[r2SCAN+D3(BJ)] MoW3S8 [No. 44]: cell length a = 3.169 Å, unit-cell edge length b = 24.75 Å, c-axis lattice parameter = 5.490 Å, crystal density = 6.973 g/cm^3, mean distance to the closest neighbouring atom = 2.402 Å, d_min(W–first shell) = 2.397 Å
[PBEsol] Mg2CdZnTe4 [No. 8], -1.5% uniaxial strain along [001], other dimensions held: hole conductivity effective mass (directional harmonic mean) = 0.326 m₀
[r2SCAN] CdMnSi [P4/nmm] (remark: not the ground state): K_0 = 74 GPa
[PBEsol] monoclinic CaGe2O5: volume = 11.4 Å3/atom; vs experimental value: CaGe2O5 (P1): volume 11.28 Å³/atom (diffraction)